DFT results

| crystal | space group | theory | atomic volume [Å^3/atom] | lab value |
|---|---|---|---|---|
| In4SnTeBr4 | I4/m | HSEsol | 33 | - |
| La6Hg3Sb8 | C2 | r²SCAN+rVV10 | 30 | - |
| Ru2FeGa | P4/mmm | r2SCAN meta-GGA | 13 | - |
| Y2GeCl2 | Pmmn | HSEsol | 26 | - |
| V3BrCl5 | P31m | r2SCAN meta-GGA | 23 | - |
| LuI3 | P63/mmc | HSE06+D3 | 44 | - |
| MnSn(BO3)2 | R-3 | r²SCAN+U | 10 | volume = 10.15 Å³/atom (diffraction) |
| MgCoNi2B2 | P62 | r2SCAN meta-GGA | 10 | - |
| TiCoAuZn | P4/nmm | r2SCAN meta-GGA | 14 | - |
| SrAgSF | P4/nmm | r²SCAN+rVV10 | 18 | - |
| UBO4 | I41/amd | r2SCAN meta-GGA | 11 | - |
| W9In | P4/mmm | r2SCAN meta-GGA | 16 | - |
| Mn2Co2RhSb | P-3m1 | r2SCAN meta-GGA | 14 | - |
| NaH4F5 | I41/a | DFT (PBE) | 11 | - |
| CaNiSi2 | Cmcm | r2SCAN meta-GGA | 17 | - |
| ZrCoAs | Pnma | r2SCAN meta-GGA | 15 | - |
| zinc titanium nitride | P63mc | HSE06 hybrid DFT | 11 | - |
| MgSn2F6 | Fdd2 | r2SCAN meta-GGA | 21 | - |
| KInS2 | R-3m | r2SCAN meta-GGA | 24 | KInS2 (C2/c): volume = 27.91 Å³/atom (diffraction) |
| FeSnF8 | C2/m | r²SCAN+U | 13 | - |
| PbGeO4 | I41/a | r2SCAN meta-GGA | 11 | - |
| UPt2Cd2 | I4/mmm | r2SCAN meta-GGA | 20 | - |
| vanadium mononitride | P63/mmc | r2SCAN meta-GGA | 9 | VN (Fm-3m): volume = 8.77 Å³/atom (diffraction) |
| BaFeO3 | P63/mmc | r²SCAN+U | 13 | BaFeO3 (R3m): volume = 13.08 Å³/atom (293 K, diffraction) |
| MgTiB2H2 | R3m | DFT (PBE) | 8 | - |
| CrOs3 | P63/mmc | r2SCAN meta-GGA | 13 | - |
| Fe(OH)2F | Cc | r2SCAN meta-GGA | 9 | - |
| CrNb2O6 | P42/mnm | DFT (PBE) | 11 | - |
| KMn5O10 | P-1 | r²SCAN+U | 12 | - |
| YMnNi | Imma | r2SCAN meta-GGA | 17 | - |
| NaMn2As2 | I4/mmm | r2SCAN meta-GGA | 20 | - |
| ThOF2 | P63/mmc | DFT (PBE) | 13 | - |